Compound  Space group  Method  Theoretical energy gap [eV]  experiment
trigonal barium perrhenate  P-3  r2SCAN  4.8  -
monoclinic NaGeNbO5  Cc  HSE06  4.7  -
orthorhombic IrSiTe  Pbca  HSEsol  1.0  -
tetragonal Mg2Hg  I4/mmm  r2SCAN  0.0  Mg2Hg (phase not stated): band gap 0 eV (a metal, no gap)
monoclinic Zn2TeS  Cm  HSE06  2.2  ZnS0.5Te0.5 (alloy): band gap 2.36 eV
monoclinic Ca2InGa2GeSi2O12F  P21/m  HSE06  5.2  -
rhombohedral K2NaMoO3F3  R3  r2SCAN+rVV10  4.2  -
cubic Zn2SiF6  Pa-3  HSE06  5.5  -
Hg5S4O14  P-1  HSE06  3.5  -
PaOsSb3  Pbcm  r2SCAN  0.0  -
rhombohedral MgTi(BO3)2  R-3  r2SCAN  3.4  -
trigonal Ag2Mg5Cd3I18  P321  r2SCAN+rVV10  2.3  -
rhombohedral BaGe2Te5  R32  G0W0 with spin-orbit coupling  1.4  -
CuAu-ordered copper aluminum selenide  -  r2SCAN  1.2  CuAlSe2 (I-42d): band gap 2.67 eV (295 K)
monoclinic CdZnAs4  Pc  HSE06  1.6  -
orthorhombic Ba2WO5  Pnma  HSE06  4.4  band gap 3.9 eV (powder, UV-vis diffuse reflectance)
rhombohedral Ca2Sn3O8  R-3m  HSE06  4.2  -
trigonal Rb3Sb2Br9  P-3c1  HSE06  2.5  Rb3Sb2Br9 (trigonal): optical gap 2.48 eV
tetragonal MgNiO2  I41/amd  r2SCAN+U  3.9  -
monoclinic BeAl2HfN4  Pc  r2SCAN  4.2  -
monoclinic Ga2Al2SnO8  C2/m  HSE06  4.6  -
tetragonal anhydrous sodium tetraborate  I41cd  DD-RSH-CAM  10.5  -
orthorhombic Bi2BeO4  Fddd  r2SCANh  2.6  -
GeSe2  I-42d  HSE06  2.6  GeSe2 (amorphous): optical gap 2.24 eV (298 K, approximate)